Simulation summary

Crystal, Symmetry, Case, Functional, Remark, Result, measured
B19 TiAu martensite, -, "(100) face, slab thickness = 18.4 Å", AM05, doubtful: it includes the strain energy of another functional's geometry, surface energy σ 1.94 J m⁻², -
Hf3Cu4Si2, "P-62m, hexagonal", "neutral V_Si, simulation box of 27 atoms", PBEsol, -, density of states within about 0.4 eV of the Fermi energy 0.475 states/eV per atom, -
MoCrAs2P2, "Cm, monoclinic", -, LDA, doubtful: it includes the strain energy of another functional's geometry, ΔEf -0.39 eV per atom, -
K3HSe2O8, "C2/m, monoclinic", -, r²SCAN, -, average volume per atom 15.4 Å^3/atom, K3HSe2O8 (C2/c): volume = 15.53 Å³/atom (diffraction)